Simulation summary

At the SCAN+rVV10 level, Ga2Ru3W [P4/mmm] shows a density of states within about 0.4 eV of the Fermi level of 0.526 states/eV per atom. According to DFT (LDA), rock-salt GaTe [Fm-3m] (remark: without LO-TO splitting) has a highest zone-center phonon of 90 cm-1. When GaTe (monoclinic, C2/m) is measured, the highest zone-centre phonon is 283.8 cm⁻¹ (angle-resolved polarized Raman). At the r²SCAN+D3(BJ) level, Hf3SSe5 [R3] shows a formation energy of -1.61 eV/atom. At the DFT (LDA) level, GaPtTa [P63/mmc] shows a calculated band gap of 0.00 eV. At the DFT-PBEsol level, SrNi2In2 [I4/mmm] shows a resistivity at 300 K of 12.2 μΩ cm. At the DD-r²SCANH level, Sc2InGaO6 [P-3m1] (at 1.5 GPa) shows a calculated smallest direct gap of 4.800 eV. At the DFT-r2SCAN level, CdZnS2 [P-4m2] shows a volume of 22.3 Å³/atom. According to PET-MAD-S 1.6 (machine-learned potential), LiCaZnF6 [P312] has a shear modulus (Hill average) of 33.91 GPa, a Young's modulus (Hill average) of 86.81 GPa, an elastic constant C11 of 106.6 GPa, an elastic constant C12 of 44.58 GPa, an elastic constant C13 of 47.78 GPa and an elastic constant C33 of 98.44 GPa. According to HSEsol+SOC, Zn2CuNiPd2Ti2 [P-4m2] has a density of states within about 0.2 eV of the Fermi level of 0.563 states/eV per atom. According to SOGGA, FeSeS [Pmn21] has a transverse speed of sound in a polycrystal of 4.306 km/s and an elastic Debye temperature of 584.1 K. According to LDA+U, CoCd2MgO4 [R3m] (remark: not the ground state) has a largest spin moment on one atom of 2.664 μB. According to DFT (LDA), NbTiSr2O6 [I4/m] has a volume of 12.0 Å³/atom. At the DFT (LDA) level, calcium thioaluminate [R-3m] shows an elastic constant C13 of 21.95 GPa, an elastic constant C33 of 56.07 GPa, an elastic constant C44 of 14.70 GPa and a Poisson's ratio (Hill average) of 0.289. At the r²SCAN+D3(BJ)-ATM level, YSbV2O8 [I-4m2] shows a formation energy of -2.65 eV/atom. At the PET-OMat-S (machine-learned potential) level, TlLiK2I4 [P2/m] (remark: without LO-TO splitting) shows a highest zone-center phonon of 148 cm-1. At the DFT-PBEsol level, NiMn [Pmma] (with the lattice vectors of MnPt) shows a density of states within about 0.4 eV of the Fermi level of 0.848 states/eV per atom, a highest zone-centre vibration of the computed cell of 177.2 cm⁻¹ and a largest spin moment on one atom of 3.589 μB. According to DFT-HSE06, Zn2MgSSe2 [Imm2] has a calculated band gap of 2.90 eV. At the DFT-HSE06 level, Ba3Hf2TiP6 [C2/m] shows a volume of 23.9 Å³/atom. According to r²SCAN+D3(BJ), Sr2GeO4 [P21/c] has a static dielectric constant of 11.8. At the DFT-r2SCAN level, Zn2AgZr3 [P4/mmm] (+0.8% (001) biaxial strain) shows a volume of 19.0 Å³/atom. At the DFT-r2SCAN level, Al2In3NSb4 [R3m] shows a volume of 28.6 Å³/atom. At the optPBE-vdW level, Nb2Ge3 [I4/mmm] shows a formation energy of -0.14 eV/atom. According to DFT (LDA), SnCd2S3 [P-3m1] has an elastic constant C44 of 40.28 GPa, a Poisson's ratio (Hill average) of 0.319, a longitudinal speed of sound in a polycrystal of 4.641 km/s, a transverse speed of sound in a polycrystal of 2.392 km/s and an elastic Debye temperature of 292.4 K. According to QSGW, rocksaline MoMgN2 has a calculated smallest direct gap of 2.397 eV.